First-principles data

crystal & space group & case & functional & result \\
\hline
ErAlO3 & Pnma & - & r2SCAN0 & formation energy -3.8 eV/atom \\
AlO$_6$TaTh & P2$_1$2$_1$2$_1$ & - & hybrid DFT (HSE06) & volume 12 Å³/atom \\
CaH$_2$O$_4$Sr & P-1 & - & DFT (r2SCAN) & volume 13 Å³/atom \\
Ac$_3$N$_{11}$Si$_6$ & P4bm & - & DFT (r2SCAN) & density 6.37 g/cm³; energy above competing phases -7 meV/atom; cohesive energy 6.05 eV/atom \\
Na$_2$Se$_3$Sn & Cmc2$_1$ & - & r2SCAN+rVV10 & net magnetic moment 0.0 μB/atom \\
CaO$_4$SiSr & Pnma & - & an estimate of Ce³⁺'s light (PBEsol ΔSCF and a learned potential's force constants, scaled to measurement) & estimated energy of Ce³⁺'s 5d-4f emission 2.43 eV \\
In4AlAs5 & I-4m2 & (100) surface & DFT (r2SCAN) & surface energy 0.6 J/m2 \\
TlNdO3 & Ibca & - & DFT (r2SCAN) & shear modulus 31 GPa; Young's modulus 85 GPa \\